DFT results

The (100) surface of HfTiO4 (P21) (14.6 Å film) was studied in DFT (PBEsol), where its computed band gap equals 2.31 eV. Experiment gives HfTiO4 (orthorhombic, Pbcn) an optical gap of 3.42 eV (film, annealed, indirect allowed transition, XPS Hf:Ti 0.38:0.62, optical absorption).
The v(Si)^{×} defect (site 2 of 5) in ordered Ge0.5Si2.5N4 (Pm) (28-atom cell, from the pure elements) was studied in DFT (PBE), where its defect formation energy equals 11.25 eV.
Within DFT-LDA, the P(Te) defect in TaTe2 (P6_3/mmc) (1 in 16) (remark: doubtful: the cells may differ in a second way, such as a distortion that only some of them made, so their differences needn't come from the stated change) is found to have a density of states within about 0.4 eV of the Fermi level of 0.624 states/eV per atom.
An atomically thin sheet of VSSe (P6_3mc) (3 layers) was studied in PBE+D3(BJ), where its computed band gap equals 0.00 eV.
A (100) slab of TiNbGeSi3 (C2) (8.4 Å film) was studied in r2SCAN meta-GGA, where its work function equals 4.32 eV.
Within DFT (PBEsol), a (110) slab of Zr2CN (P4/mmm) (6.9 Å film) is found to have a work function of 2.95 eV.
Within MACE-MPA-0+D3(BJ) (machine-learned potential), α-Al2O3 (R-3c) is found to have an energy of formation of -3.26 eV/atom. Experiment gives it a formation enthalpy of -1669.8 kJ/mol (α (corundum), 298 K).
Within MACE-MPA-0 (machine-learned potential), Fe (Fm-3m) is found to have a volume of 10.3 Å³/atom. When it is measured, the volume is 11.58 Å³/atom (diffraction).
A (10-10) slab of LaPd2In (P6_3/mmc) (4.0 Å film) was studied in DFT (PBE) (remark: doubtful: it includes the strain energy of another functional's geometry), where its surface energy equals 1.25 J/m2.
The As(Si) defect in 3R-CaSi2 (R-3m) (1 in 32) was studied in r2SCAN meta-GGA, where its substitution energy equals -0.20 eV.
The (11-20) surface of SnSi3 (R3m) (6.1 Å film, hydrogen-capped) was studied in DFT (PBEsol), where its ionization energy equals 4.79 eV.
Within PBE+D3(BJ), ordered PtS0.5SeTe0.5 (P3m1) is found to have an energy of formation of -0.38 eV/atom.
Within RPBE, a (010) slab of NaBS2 (P2_1/c) (8.2 Å film) is found to have an electron affinity of 2.89 eV.
ordered Ga0.5Al0.5N (P3m1) was studied in DFT (PBEsol), where its volume equals 10.9 Å³/atom.
ordered BaZn0.25Cd0.75OSe (Pm) was studied in HSE03 (remark: doubtful: it includes the strain energy of another functional's geometry), where its energy of mixing from BaZnOSe and BaCdOSe in the Pm structure equals 2.918 meV/atom.
Within DFT (PBEsol), a (10-10) slab of Ti2CrN3 (P-3m1) (5.1 Å film) is found to have a net moment of 0.13 μB/atom.
Within DFT (PBEsol), NiH (Fm-3m) is found to have a volume of 6.2 Å³/atom.
The In(Pb) defect (next to 6 Se) in ordered PbSe0.75S0.25 (Pm-3m) (1 in 16) was studied in DFT (PBEsol) (remark: doubtful), where its net spin moment of the cell equals 0.399 μB and its largest spin moment on one atom equals 0.064 μB.
Within r2SCAN meta-GGA, the v(Ru)^{×} defect in cubic RuTe2 (24-atom cell) is found to have a net spin moment of the cell of 0.000 μB and a largest spin moment on one atom of 0.000 μB.
The (110) surface of β-Sn (I41/amd) (4.1 Å film) was studied in DFT (PBE) (remark: doubtful: it includes the strain energy of another functional's geometry), where its surface energy equals 0.40 J/m2. As measured, Sn (I41/amd) has a mean surface energy of 0.685 J/m² (in Sn vapour, wire stretching).
Na5H7Se4O18 (P-1) was studied in PBE+D3, where its computed widest gap near the Fermi level equals 3.361 eV and its computed gap between filled and empty levels equals 3.361 eV.
Within DFT-LDA, a (11-20) slab of BaAu2 (P6/mmm) (7.2 Å film) is found to have a work function of 3.57 eV.
An atomically thin sheet of 2H beta-GaSe (3 layers) was studied in SCAN, where its computed band gap equals 1.67 eV. As measured, GaSe (P63/mmc) has a band gap of 2.3 eV (film, 3 layers, 77 K, scanning tunnelling spectroscopy).
A neutral Hf-on-Ge antisite in HfGeO4 (I41/a) (24-atom cell, from the pure elements) was studied in DFT (PBE), where its defect formation energy equals -4.84 eV.
Within r²SCAN+D4, a (110) slab of LaOBiTe2 (P4/nmm) (8.5 Å film) is found to have a computed band gap of 0.59 eV.
The v(B)^{×} defect in a sheet of BN (under +1.6% of biaxial strain in its plane, 32-atom cell) was studied in optB88-vdW, where its electron affinity equals 6.05 eV.
Within rev-vdW-DF2, an atomically thin sheet of CrPI (R3m) (3 layers) is found to have a net moment of 0.67 μB/atom.
Within DFT (PBEsol), the (100) surface of orthorhombic TiNiSi (Pnma) (6.1 Å film) is found to have a density of states within about 0.2 eV of the Fermi level of 0.756 states/eV per atom.
Ta2NbGe6 (C222) was studied in PET-OMAD-S (machine-learned potential), where its shear modulus (Hill average) equals 105.4 GPa, its Young's modulus (Hill average) equals 257.6 GPa, its Poisson's ratio (Hill average) equals 0.222, its longitudinal speed of sound in a polycrystal equals 5.332 km/s, its transverse speed of sound in a polycrystal equals 3.186 km/s and its elastic Debye temperature equals 418.1 K.
Within PET-OMAD-S (machine-learned potential), ordered Ta0.5Nb0.5N (P-6m2) (remark: without LO-TO splitting) is found to have a top optical phonon of 663 cm-1.
A (110) slab of L10 NiPd (5.7 Å film) was studied in DFT (PBEsol), where its net moment equals 0.56 μB/atom.
Within DFT-LDA, a neutral Li vacancy (site 1 of 5) in Li5PCl2 (P2/m) (32-atom cell) is found to have a computed widest gap near the Fermi level of 1.377 eV and a computed gap between filled and empty levels of 0.000 eV.